DFT results

## WZ aluminum arsenide
PET-MAD-S 1.6+D3(BJ) (machine-learned potential) results
elastic stiffness coefficient c$_{44}$: 31.72 GPa
ν$_H$: 0.264
empirically estimated Vickers hardness: 6.027 GPa
isotropic aggregate V$_P$: 5.772 km s⁻¹
polycrystalline transverse sound velocity: 3.266 km s⁻¹
Debye temperature derived from elastic moduli: 382.4 K
lab value: AlAs (F-43m): Poisson's ratio = 0.27, longitudinal speed of sound = 5.7 km/s (approximate, derived from GaAs/AlAs superlattice line frequencies with elastic model, along growth axis, Raman folded acoustic phonons); AlAs (cubic, F-43m): Debye temperature = 417 K (300 K); AlAs (sphalerite, F-43m): microindentation hardness = 500 kgf/mm²

## TiNb4CN4 (C2/m)
PET-OMat-S (machine-learned potential) results
softest optical mode frequency at q = 0 (negative if unstable): 101.8 cm^-1

## orthorhombic Ti$_3$TaSi$_4$ (Pmmm, no. 47)
MACE-MPA-0 (machine-learned potential) results
E$_{form}$: -0.46 eV per atom

## triclinic boron phosphate (BPO$_4$) (P1, no. 1), (001) plane strained biaxially by -2%
PBEsol results
elastic strain energy: 4.177 meV/atom
mean in-plane normal stress in the tension-positive convention: -3.289 GPa

## YNbO4 (P-4m2)
r2SCAN results
remark: doubtful: it includes the strain energy of another functional's geometry
E$_{form}$: -3.19 eV per atom

## SiO2 (Fd-3m), +3.6% uniaxial strain along [001]
Vashishta (force field) results
elastic strain energy: 3.216 meV/atom
axial stress under uniaxial loading (tensile positive): 1.690 GPa

## orthorhombic ScTaNb$_2$Mn$_2$ (Imm2, no. 44), at 15 gigapascals
PET-OMAD-S (machine-learned potential) results
average volume per atom: 14.6 Å^3/atom

## perovskite TiFeO$_3$
MACE-MPA-0 (machine-learned potential) results
average volume per atom: 10.5 Å^3/atom
lab value: TiFeO3 (R-3): volume = 10.53 Å³/atom (diffraction)

## TaNbBi2 (Imm2)
PET-OMAD-S (machine-learned potential) results
remark: without LO-TO splitting
highest phonon wavenumber at q = 0 (without LO–TO splitting): 215 cm^-1

## trigonal WSeTe (P3m1, no. 156)
HSE06 results
computed direct band gap: 1.072 eV

## GeSi3O8 (Cmmm)
r2SCAN results
hole effective mass m$_h$* harmonically averaged over directions: 1.267 m_e

## rhombohedral Mg$_6$WTeO$_{12}$ (R$\bar{3}$, no. 148)
r2SCAN results
E$_{form}$: -2.60 eV per atom